Formula & Symmetry & Case & Functional & Remark & Result & experiment \\
\hline
CaBaN4 & C2 & - & HSE06 & - & computed band gap 0.00 eV & - \\
Zn2MgO3 & P3m1 & +2.4% uniaxial strain along [11-20] & WC & - & computed band gap 1.13 eV & Zn2MgO3 (alloy, P63mc): band gap = 3.99 eV (film, optical transmission) \\
Ti3Cu4 & I4/mmm & - & SCAN & - & net moment 0.06 μB/atom & - \\
4H-Ag & P63/mmc & -2% uniaxial strain along [11-20] & HSE06 & - & density of states within about 0.2 eV of the Fermi level 0.236 states/eV per atom; mean Fermi velocity 15.90 10⁵ m/s & - \\
Mg2GeO4 & Fd-3m & at 2.5 GPa & r2SCAN & doubtful & hole mass (harmonic mean over directions) 0.952 m_e & - \\
TiHf3Ba4O12 & Amm2 & - & HSE06 & - & computed band gap 4.34 eV & - \\
BaGeF & R-3m & - & PBEsol & - & volume 23.5 Å³/atom & - \\
Sc3TeS2 & P-3m1 & at 1 GPa & rev-vdW-DF2 & - & volume 21.8 Å³/atom & - \\
NaClF6 & R-3m & - & PBEsol & - & energy of formation -1.17 eV/atom & - \\
SnGeS2Se2 & Cm & +2% biaxial strain in the (100) plane & HSE06+D3 & - & computed smallest direct gap 1.435 eV; hole mass (harmonic mean over directions) 0.559 m_e; energy relative to the unstrained cell 8.882 meV/atom; mean in-plane stress, positive in tension 2.980 GPa & - \\
hexagonal ZnS & - & -1.5% biaxial strain in the (11-20) plane & PBEsol & - & volume 18.9 Å³/atom & unstrained ZnS (P63mc): volume = 19.81 Å³/atom (diffraction) \\
Br & P21/c & - & SevenNet-l3i5+D3(BJ) (machine-learned potential) & doubtful: it relaxed to a cell whose proportions differ from the given one's by over 8% & volume 31.4 Å³/atom & Br (Cmce): volume = 32.99 Å³/atom (170 K, diffraction) \\
Cu2ThSb2 & P-3m1 & +0.75% biaxial strain in the (0001) plane & SevenNet-l3i5 (machine-learned potential) & - & energy relative to the unstrained cell 0.576 meV/atom; mean in-plane stress, positive in tension 0.514 GPa & - \\
SrAg4Zn & P-6m2 & - & WC & doubtful & density of states within about 0.2 eV of the Fermi level 0.457 states/eV per atom & - \\
RhSn & C2/m & - & PBEsol & - & density of states within about 0.2 eV of the Fermi level 0.265 states/eV per atom; mean Fermi velocity 4.439 10⁵ m/s; energy relative to the P213 structure 59.44 meV/atom & - \\
Cd2Ca6N & Fm-3m & - & LDA (VWN) & - & computed band gap 0.00 eV & - \\